DFT results

Within a learned potential, quasi-harmonic to first order, on a structure that the potential relaxed and DFT didn't, HfTaW₂ in R3m is found to have a thermal expansion coefficient along the c axis at 300 K from a machine-learned potential of 4.3 ppm/K.
Within r2SCAN, ZrO in P6₃/mcm (spin-unpolarized) is found to have a volume of 12.8 A^3/atom. Experimentally, ZrO (Fm-3m) has a volume of 12.33 Å³/atom (diffraction).
NaMn(SO4)2 in C2/m was studied in r2SCAN+U, where its net spin moment equals 0.00 μB/atom.
The (1-22) surface of Mn2Fe5 in P-1 was studied in r2SCAN, where its surface energy per unit area equals 2.22 J/m^2.
Within r2SCAN, Mo2TcB2 in P4/mbm is found to have a G-modulus of 170.4 GPa and a modulus of elasticity of 436 GPa.
Within r2SCAN, Zn₃BN₃ in P6̄ is found to have a net spin moment of 0.00 μB/atom.
V₂CoRu₃GeAs in Pmm2 (double counting: fixed, bands: r2scan, kelvin: 600) was studied in r2SCAN+DMFT at 600 K with a fixed double counting, paramagnetic, where its band gap of the paramagnetic state from DMFT equals 0.0 eV, its maximum persistent local moment μ_loc (one Cartesian component, paramagnetic DMFT) equals 0.67 μB and its largest DMFT instantaneous on-site magnetic moment (z component) equals 1.87 μB.
Within r2SCAN, Au₂Ga₂SiO₄ in P2₁/c is found to have a ΔH_f of -1.75 eV/atom.